First-principles data

Within DFT (PBEsol), hexagonal MgLaTl (P-62m) (-1.6% uniaxial deformation along [11-20]) (remark: doubtful) is found to have a mean density of states in a window of roughly ±0.2 eV centred on EF of 0.259 states/eV per atom.

In2Bi (P6/mmm) was studied in DFT (PBE), where its a-axis lattice constant equals 5.614 Å, its unit-cell parameter c equals 3.283 Å, its density equals 8.130 g/cc and its mean NN distance equals 3.255 Å. Experimentally, it has a = 5.5 Å (β).

Within DFT (PBE), NbZrO4 (P-4m2) (+1% biaxial strain in the (100) plane) is found to have a volume per atom of 11.3 Å3/atom.

monoclinic Fe3Co3PtNi5 (Pm) (+2.4% uniaxial deformation along [001]) was studied in DFT (PBEsol), where its volume per atom equals 11.1 Å3/atom.

Within HSE06 hybrid DFT, HfTiSnSiO8 (I-4m2) (at 16 GPa) is found to have a theoretical minimum direct band gap of 4.869 eV.

InAl3P2As2 (P3m1) was studied in r2SCAN+D3(BJ), where its theoretical minimum direct band gap equals 1.494 eV.

Within LAK, a nanosheet of PbSb2Te4 is found to have an E_f of -0.15 eV per atom.

Within SCAN, rhombohedral Ti2CN (R-3m) (remark: doubtful: it includes the strain energy of another functional's geometry) is found to have an E_f of -1.55 eV per atom.

Within r2SCAN meta-GGA, rhombohedral Cu3NbSe3S (R3m) ((11-20) in-plane biaxial strain of +2%, no out-of-plane cell relaxation) is found to have a mean NN distance of 2.371 Å, a shortest Cu–neighbor distance in the first coordination shell of 2.333 Å and a maximum distance from Cu to its first-shell neighbors of 2.503 Å.

Within DFT (PBE), GaAl4As4Sb (R3m) (-2.4% biaxial strain in the (0001) plane, other dimensions held) (remark: doubtful: the gap is so narrow that the bands may be inverted) is found to have an electron band mass of 0.09 mₑ.

SnBiSbS4 (R3m) was studied in rVV10 (remark: without LO-TO splitting), where its maximum zone-center phonon frequency (no LO-TO splitting) equals 250 cm-1.

Within PET-OMat-S (machine-learned potential), Cu2CdSnO4 (P-3m1) (+1.2% biaxial strain in the (0001) plane) is found to have a strain-induced change in total energy of 1.625 meV per atom and a half-trace of the in-plane stress tensor (compression negative) of 1.417 GPa.

wurtzite gallium arsenide (P6_3mc) was studied in DFT (PBEsol), where its longitudinal wave velocity of the polycrystalline aggregate equals 4.804 km/s, its S-wave velocity of the polycrystalline material equals 2.787 km/s and its Debye temperature from elastic constants equals 322.7 K. As measured, GaAs (F-43m) has a longitudinal speed of sound of 5.09 km/s (298 K) and a transverse speed of sound of 3.35 km/s (single crystal, 300 K, piezoelectrically active shear mode). As measured, GaAs (zincblende, F-43m) has a Debye temperature of 344 K (300 K).

Within DFT-LDA, Mg3Sb2 (P-3m1) (-2.25% biaxial strain in the (0001) plane) is found to have a strain-induced change in total energy of 9.140 meV per atom and a half-trace of the in-plane stress tensor (compression negative) of -2.683 GPa.

hexagonal GeC (germanium carbide) (P-6m2) was studied in PBEsol+D3(BJ), where its volume per atom equals 10.7 Å3/atom.

Within DFT-LDA, SrTiO3 (P4mm) is found to have an E_f of -3.59 eV per atom. When SrTiO3 (Pm-3m) is measured, the formation enthalpy is -1671 kJ/mol (298 K, Kubaschewski's thermochemical tables).